{"compound": "LuPdAs", "space_group": "P-62m", "method": "DFT (r2SCAN)", "E_f [eV/atom]": -1.2}
{"compound": "TlI-type SnS", "method": "r²SCAN+rVV10", "remark": "without LO-TO splitting", "highest Γ-point phonon frequency [cm-1]": 252}
{"compound": "trigonal Re2V", "space_group": "No. 164", "method": "DFT (r2SCAN)", "majority-minus-minority spin polarisation of the current [%]": 0.0, "minimum plasma energy ħω_p over all directions [eV]": 7.38, "maximum directional plasma frequency ω_p,max [eV]": 7.79, "⟨ρλ⟩ [10⁻¹⁶ Ω m²]": 6.0, "ρ_0λ along the optimal transport axis [10⁻¹⁶ Ω m²]": 5.8, "ρλ along the worst axis [10⁻¹⁶ Ω m²]": 6.5}
{"compound": "tetragonal CaB2C2", "space_group": "No. 140", "method": "DFT (PBEsol)", "full-QHA α_V/3 at 300 K (PBEsol) [×10⁻⁶ K⁻¹]": 8.1, "magnitude ratio of negative to positive mode contributions to the CTE at 300 K (PBEsol) [%]": 2, "(∂P/∂T)_V (300–1000 K, PBEsol) [MPa/K]": 2.98}
{"compound": "monoclinic AsTeBr", "space_group": "No. 12", "method": "hybrid DFT (HSE06)", "calculated band gap [eV]": 0.8}
{"compound": "monoclinic RhCoCu2O4", "space_group": "No. 10", "method": "DFT (r2SCAN)", "density [g/cc]": 6.83, "energy relative to competing phases [meV atom⁻¹]": 15, "cohesive energy per atom [eV/atom]": 4.61}
{"compound": "CrSiTe3", "space_group": "R-3", "method": "hybrid DFT (HSE06)", "calculated lowest direct bandgap [eV]": 1.28, "measured": "smallest direct gap 1.2 eV"}
{"compound": "cubic LiGeSb", "space_group": "No. 216", "method": "DFT (LDA)", "density [g/cc]": 5.68, "density of states at the Fermi level [per eV per atom]": 0.12}
{"compound": "monoclinic SnLa2S4", "space_group": "No. 9", "method": "HSE06 with spin-orbit coupling", "HSE06 direct–fundamental gap difference including SOC [eV]": 0.05, "decrease in the HSE06 bandgap on including SOC [eV]": 0.06}
{"compound": "orthorhombic YAs2O4I", "space_group": "No. 38", "method": "r²SCAN+rVV10", "pressure coefficient of the mean refractive index [10⁻³ per GPa]": 23.74, "maximum stress-optic coefficient [per TPa]": 22.67, "maximum acousto-optic figure of merit M_2 for longitudinal waves [10⁻¹⁵ s³/kg]": 32.37, "Brillouin figure (n⁷p²/ρv)_max [10⁻⁹ m² s/kg]": 1198}
{"compound": "cubic ThHO", "space_group": "No. 216", "method": "r²SCAN+rVV10", "E_f [eV/atom]": -2.2}
{"compound": "KAg(CN)2", "space_group": "P-31c", "method": "hybrid DFT (HSE06)", "high-frequency relative permittivity": 2.24, "frequency of the softest optical mode at the Brillouin-zone center [cm-1]": 23, "highest zone-centre vibrational frequency including the LO shift [cm-1]": 2249}
{"compound": "orthorhombic Nb2Ra2O7", "space_group": "No. 36", "method": "DFT (r2SCAN)", "calculated lowest direct bandgap [eV]": 4.01}
{"compound": "orthorhombic AlLiTe2", "space_group": "No. 26", "method": "r²SCAN+D4", "density [g/cc]": 4.05}
{"compound": "rhombohedral Y2PI2", "space_group": "No. 166", "method": "r²SCAN+rVV10", "calculated band gap [eV]": 0.0}
{"compound": "orthorhombic YSiB3O8", "space_group": "No. 19", "method": "DFT (r2SCAN)", "density [g/cc]": 3.73, "cohesive energy per atom [eV/atom]": 6.83}
{"compound": "Ca4Rh3H12", "space_group": "Im-3m", "method": "DFT (r2SCAN)", "density [g/cc]": 4.18, "energy relative to competing phases [meV atom⁻¹]": -22, "cohesive energy per atom [eV/atom]": 3.45, "density of states at the Fermi level [per eV per atom]": 0.13}
{"compound": "orthorhombic BiAgSCl2", "space_group": "No. 63", "method": "r²SCAN+D4", "E_f [eV/atom]": -0.8}
{"compound": "AuAlTe2", "space_group": "Ibam", "system": "temperature: 300, carriers: electrons, doping: 19", "method": "AMSET in r²SCAN with spin-orbit coupling", "AMSET-calculated electron mobility μ_e at 300 K [cm² V⁻¹ s⁻¹]": 696, "Seebeck coefficient calculated with AMSET at 300 K and an electron concentration of 10¹⁹ cm⁻³ [μV K⁻¹]": -166, "peak n-type thermoelectric power factor S²σ at 300 K from AMSET [μW/(cm K²)]": 11.9}
{"compound": "KY2CuS4", "space_group": "Cmcm", "method": "DFT (r2SCAN)", "average volume per atom [Å^3/atom]": 23, "measured": "volume 22.50 Å³/atom (diffraction)"}
{"compound": "cubic RhBiTe", "space_group": "No. 198", "method": "DFT (r2SCAN)", "density [g/cc]": 10.31, "energy relative to competing phases [meV atom⁻¹]": -73, "cohesive energy per atom [eV/atom]": 3.75, "measured": "RhBiTe (pyrite type): density 10.61 g/cm³ (298 K, X-ray density)"}
{"compound": "CaLaH5", "space_group": "R3m", "method": "DFT (r2SCAN)", "net magnetic moment μ [μB per atom]": 0.0}
{"compound": "orthorhombic Sn3PbNiSr", "space_group": "No. 63", "method": "DFT (PBE)", "density [g/cc]": 7.56, "energy relative to competing phases [meV atom⁻¹]": 39, "cohesive energy per atom [eV/atom]": 3.46, "density of states at the Fermi level [per eV per atom]": 0.50}
{"compound": "hexagonal CdBa4Si6", "space_group": "No. 187", "method": "DFT (PBE)", "net magnetic moment μ [μB per atom]": 0.0}